Simulation summary

Crystal; Space group; Case; Theory; Remark; Result; observed
Nb₃Cr₃C; Fd3̄m; -; DFT-r2SCAN; -; "shear elastic modulus 133 GPa; modulus of elasticity 340 GPa"; -
ordered Mg₀.₇₅Cd₀.₂₅; Pm3̄m; -; r2SCAN+rVV10; -; "shear elastic modulus 18 GPa; modulus of elasticity 47 GPa"; -
Ga₄GeSb₂Se; I4̄2m; Cᵢ; r2SCAN, against HSE06's band edges; -; "E_C − E_D 0.38 eV; energy separation between the deepest defect level and the nearest band edge 0.28 eV"; -
YScMn₃FeGe₄; Pmm2; elements: Sc and Y; DFT-r2SCAN; -; minimum Sc/Y site-exchange energy -0.03 eV; -
HfTi₂Mn; F4̄3m; -; DFT-r2SCAN; -; compression modulus 89 GPa; -
Rb₂ZnSnTe₄; I4̄; -; DFT-HSE06; -; ΔE_f -0.7 eV atom⁻¹; -
(1 1 0)-oriented Hf₃CdN surface; Pm3̄m; -; DFT-r2SCAN; -; E_vac − E_F 3.7 eV; -
(1 1 0)-oriented stannite-type Cu₂FeSnSe₄ surface; -; -; DFT-r2SCAN; may be polar; surface energy γ 0.4 J m⁻²; -
CaLaPt₂; Amm2; -; DFT-r2SCAN; -; magnetization M 0.0 μB per atom; -
Zn2V2O7; P-1; -; DFT-r2SCAN; -; electronic contribution to the dielectric constant from r2SCAN 4.62; -
GaMo₃Te₃; P6₃/m; -; r2SCAN+rVV10; -; "density ρ 7.30 g/cm^3; energy of cohesion 4.29 eV atom⁻¹"; -
Mn7SbO8(AsO4); Imma; -; r2SCAN+U; -; "calculated direct gap E_g^dir 1.16 eV; calculated band gap with SOC 1.12 eV"; -
(1 3 1)-oriented In₅Pb surface; Cmmm; -; DFT-r2SCAN; -; E_vac − E_F 4.0 eV; -
UFeB₄; Pbam; -; r2SCAN+rVV10; -; "largest site-resolved magnetic moment 1.33 μ_B; magnetization 0.56 T; absolute spin polarisation at the Fermi level 58 %; energy of the lowest non-ferromagnetic order relative to the ferromagnetic state 11 meV per magnetic atom"; -
monoclinic Ga2S3; Cc; -; DFT-r2SCAN; -; average volume per atom 22 A^3/atom; volume 21.34 Å³/atom (294 K, diffraction)
(1 1 1̄)-oriented GeSi₂S₆ surface; C2/c; -; DFT-r2SCAN; -; VBM depth below vacuum 6.3 eV; -